We ran PBE+D3(BJ) on 1T-HfSe2 and found that its lowest optical phonon at the zone centre (negative if imaginary) is 97.84 cm⁻¹.

When TlInSSe (R3m) is calculated with AM05, the lowest optical phonon at the zone centre (negative if imaginary) is 40.47 cm⁻¹.

When LaRu3Si2 (P6/mmm) (+3% strain along the [0001] axis, no transverse cell relaxation) is calculated with MACE-MPA-0 (machine-learned potential), the lowest optical phonon at the zone centre (negative if imaginary) is 53.88 cm⁻¹.

We ran RPBE on wurtzite GaN (P63mc) and found that its lowest optical phonon at the zone centre (negative if imaginary) is 132.9 cm⁻¹.

We ran GFN1-xTB (tight binding) on ordered NbS1.5Se0.5 (P3m1) and found that its lowest optical phonon at the zone centre (negative if imaginary) is -47.48 cm⁻¹.

We ran DFT (PBEsol) on TaWC2 (P4/mmm) (-0.75% biaxial strain in the (001) plane) and found that its lowest optical phonon at the zone centre (negative if imaginary) is 118.5 cm⁻¹.

When ordered Ta0.5Nb0.5P (Imm2) (biaxially strained by -1.6% in the (001) plane) is calculated with SevenNet-l3i5 (machine-learned potential), the lowest optical phonon at the zone centre (negative if imaginary) is 130.5 cm⁻¹.

We ran DFT (PBEsol) on NaLi2F3 (Immm) (at 4.5 gigapascals) and found that its lowest optical phonon at the zone centre (negative if imaginary) is 66.73 cm⁻¹ and its mean electronic relative permittivity is 2.026.

We ran DFT (PBE) on CoCO3 (R-3c) (under uniaxial strain of +3% in the [0001] direction) and found that its lowest optical phonon at the zone centre (negative if imaginary) is 158.2 cm⁻¹.

When ordered Sn0.5Si0.5O2 (F-43m) is calculated with LAK, the lowest optical phonon at the zone centre (negative if imaginary) is -109.6 cm⁻¹.

When YScSi (I4/mmm) is calculated with PET-OMat-S (machine-learned potential), the lowest optical phonon at the zone centre (negative if imaginary) is 112.4 cm⁻¹.

When SnTe2 (Fd-3m) is calculated with DFT (PBE), the lowest optical phonon at the zone centre (negative if imaginary) is 19.64 cm⁻¹.

When CuCa2GaSe4 (I-42m) is calculated with DFT (PBE), the lowest optical phonon at the zone centre (negative if imaginary) is 50.56 cm⁻¹.

We ran DFT (PBEsol) on Cd3S2Se (I-4m2) and found that its lowest optical phonon at the zone centre (negative if imaginary) is 43.02 cm⁻¹.

When wurtzite InN (P63mc) (+0.5% biaxial strain in the (0001) plane) is calculated with GFN1-xTB (tight binding), the lowest optical phonon at the zone centre (negative if imaginary) is 67.67 cm⁻¹.

When SnSi2Ge3 (I-4m2) is calculated with DFT (r2SCAN), the lowest optical phonon at the zone centre (negative if imaginary) is 69.71 cm⁻¹.

We ran r2SCAN+rVV10 on Janus SnSSe (P3m1) and found that its lowest optical phonon at the zone centre (negative if imaginary) is 144.7 cm⁻¹.

When CuIr (P-6m2) is calculated with PET-OMAD-S (machine-learned potential), the lowest optical phonon at the zone centre (negative if imaginary) is 115.1 cm⁻¹.

We ran DFT (PBEsol) on ScTaC2 (R-3m) (+1.6% biaxial strain in the (0001) plane) and found that its lowest optical phonon at the zone centre (negative if imaginary) is 185.8 cm⁻¹.

We ran DFT (PBEsol) on hcp Pd and found that its lowest optical phonon at the zone centre (negative if imaginary) is 72.66 cm⁻¹.

When Sr2TiSnO6 (I4/m) (at the lattice parameters of Sr2HfSnO6) is calculated with DFT (PBE), the lowest optical phonon at the zone centre (negative if imaginary) is -44.16 cm⁻¹, the mean electronic relative permittivity is 5.183, the long-wavelength refractive index (mean over directions) is 2.277 and the birefringence (extraordinary less ordinary index) is 0.014.

We ran Stillinger-Weber (force field) on ordered ZnS0.75Te0.25 (P3m1) and found that its lowest optical phonon at the zone centre (negative if imaginary) is 55.13 cm⁻¹.

When WC-type MoN (biaxially strained by -3% in the (0001) plane) is calculated with PET-OMat-S (machine-learned potential), the lowest optical phonon at the zone centre (negative if imaginary) is 368.0 cm⁻¹.

We ran DFT (PBEsol) on GaAlSe3 (Pmn21) and found that its lowest optical phonon at the zone centre (negative if imaginary) is -52.95 cm⁻¹.

When LiOH (P4/nmm) (under uniaxial strain of -1.6% in the [110] direction) is calculated with r2SCAN+D3(BJ), the lowest optical phonon at the zone centre (negative if imaginary) is 290.8 cm⁻¹, the mean electronic relative permittivity is 2.249 and the long-wavelength refractive index (mean over directions) is 1.500. Experiment gives unstrained LiOH (P4/nmm) a refractive index of 1.464 (at 589 nm).

When ordered Mg0.25Zn0.75O (Amm2) (under uniaxial strain of -3.6% in the [010] direction) is calculated with DFT (PBEsol), the lowest optical phonon at the zone centre (negative if imaginary) is 76.09 cm⁻¹.

When Sm-type Li is calculated with DFT (PBEsol) (remark: doubtful), the lowest optical phonon at the zone centre (negative if imaginary) is 91.26 cm⁻¹.

When Hf2Zr2NbN5 (I4/mmm) is calculated with PET-OMat-S (machine-learned potential), the lowest optical phonon at the zone centre (negative if imaginary) is 74.44 cm⁻¹.

When Ta5NbN3 (Cm) is calculated with MACE-MPA-0 (machine-learned potential), the lowest optical phonon at the zone centre (negative if imaginary) is 97.86 cm⁻¹.

We ran MACE-MPA-0 (machine-learned potential) on CuAu-ordered Ga2AsSb (P-4m2) (-1.2% biaxial strain in the (001) plane) and found that its lowest optical phonon at the zone centre (negative if imaginary) is 63.20 cm⁻¹.

When TaWN2 (Pmm2) (biaxially strained by +0.5% in the (010) plane) is calculated with MACE-MPA-0 (machine-learned potential), the lowest optical phonon at the zone centre (negative if imaginary) is 116.0 cm⁻¹.

We ran PET-OMat-S (machine-learned potential) on ZrV6N7 (R-3) and found that its lowest optical phonon at the zone centre (negative if imaginary) is 51.97 cm⁻¹.